Simulation summary

r²SCAN+rVV10 gives a Sn substitutional on Fe in iron digermanide (I4/mcm) (1 in 8) a density of states within about 0.4 eV of the Fermi level of 0.420 states/eV per atom, a spin polarisation near the Fermi level of 0.16 %, a net spin moment of the cell of 12.8 μB and a largest spin moment on one atom of 2.444 μB.
PET-MAD-S 1.6 (machine-learned potential) gives a Se substitutional on P (next to 3 Al and 1 In) in InAl₂P₂Sb (Cm) (1 in 12) a substitution energy of -0.22 eV.
HSE06+D3(BJ) predicts that a 2D slab of InBi₂Se₄ (R3̄m) (2 layers) has a calculated band gap of 0.00 eV.
rigid-ion Morse (force field) gives rutile tin dioxide (P4₂/mnm) a volume of 12.0 Å³ per atom. When it is measured, the volume is 11.92 Å³/atom (diffraction).
HSE06 hybrid DFT predicts that a Rb₂CdF₂Cl₂(100) slab (I4/mmm) (9.1 Å film) has a calculated smallest direct gap of 5.274 eV.
PBEsol+DMFT gives D019 WCo3 (P63/mmc) a largest lasting moment of a d shell in the paramagnet of 0.205 μB and a largest instantaneous moment of a d shell of 1.453 μB.
DFT-LDA predicts that a neutral H interstitial in K3BiAs6Se12 (P-3) (44-atom cell, from the pure elements) (remark: doubtful: it includes the strain energy of another functional's geometry) has a formation energy of 0.84 eV.
HISS predicts that the (100) surface of Zr8Au (I4/mmm) (14.3 Å film) (remark: doubtful: it includes the strain energy of another functional's geometry) has a surface energy of 1.88 J/m².